Simulation summary

With SevenNet-l3i5 (machine-learned potential), we obtain for Cr₂HfN₄W (P3m1, No. 156) (-1% (0001) biaxial strain) a mean atomic volume of 9.7 Å3/atom.

As measured, Co3Y (R-3m) has a volume of 14.79 Å³/atom (diffraction). With PET-OMat-S (machine-learned potential), we obtain for Co₃Y (R3̄m, No. 166) a mean atomic volume of 14.3 Å3/atom.

Calculations on BaCaZr2O6 (P4/mmm) (at 2.5 GPa) with DFT (PBEsol) yield a mean atomic volume of 14.0 Å3/atom.

With MACE-MPA-0+D3(BJ) (machine-learned potential), we obtain for B₅GaN₄P₂ (Amm2, No. 38) (remark: doubtful: it relaxed to a cell whose proportions differ from the given one's by over 8%) a mean atomic volume of 12.0 Å3/atom.

In the lab, Ba (Im-3m) shows a volume of 62.50 Å³/atom (5 K, diffraction). With PET-OMat-S (machine-learned potential), we obtain for Ba (Fm-3m) a mean atomic volume of 65.4 Å3/atom.

In experiments on unstrained MnSe (P63mc), the volume is 24.70 Å³/atom (diffraction). With DFT (PBEsol), we obtain for MnSe (R3̄m, No. 166) (+2% (112̄0) biaxial strain) a mean atomic volume of 19.0 Å3/atom.

Calculations on SiSbI (P3m1) with rev-vdW-DF2 yield a mean atomic volume of 28.9 Å3/atom.

With DFT (PBE), we obtain for Ga₄Mo₃Ti₃ (Amm2, No. 38) a mean atomic volume of 15.9 Å3/atom.

Calculations on TaWS3Se (P3m1) (-0.5% biaxial strain in the (0001) plane) with PBE+D3(BJ) yield a mean atomic volume of 18.5 Å3/atom.

With DFT (PBE), we obtain for ordered Ge₀.₂₅Si₀.₇₅O₂ (C2/m, No. 12) (+0.5% (100) biaxial strain) a mean atomic volume of 8.5 Å3/atom.

With CHGNet 0.3.0 (machine-learned potential), we obtain for Al₃CoNi₂ (P4/mmm, No. 123) (-1% (001) biaxial strain) a mean atomic volume of 11.8 Å3/atom.

Experiment gives unstrained O3W (P21/c) a volume of 13.22 Å³/atom (diffraction). With DFT-LDA, we obtain for O₃W (Pm3̄m, No. 221) (-1.6% axial strain in the [001] direction) a mean atomic volume of 13.4 Å3/atom.

With DFT (PBEsol), we obtain for ScAlN2 (P4/mmm) (+0.8% biaxial strain in the (110) plane) a mean atomic volume of 10.1 Å3/atom.

In the lab, unstrained PtS2 (P-3m1) shows a volume of 18.26 Å³/atom (diffraction). With DFT-LDA, we obtain for PtS₂ (P3̄m1, No. 164) (-0.8% (0001) biaxial strain) a mean atomic volume of 16.4 Å3/atom.

In the lab, unstrained NbNi3 (Pmmn) shows a volume of 12.32 Å³/atom (diffraction). Calculations on NbNi3 (Pmmn) (+2.4% biaxial strain in the (010) plane) with PET-MAD-S 1.6 (machine-learned potential) yield a mean atomic volume of 12.4 Å3/atom.

With DFT (PBEsol), we obtain for AgAlCu (Imm2, No. 44) a mean atomic volume of 14.1 Å3/atom.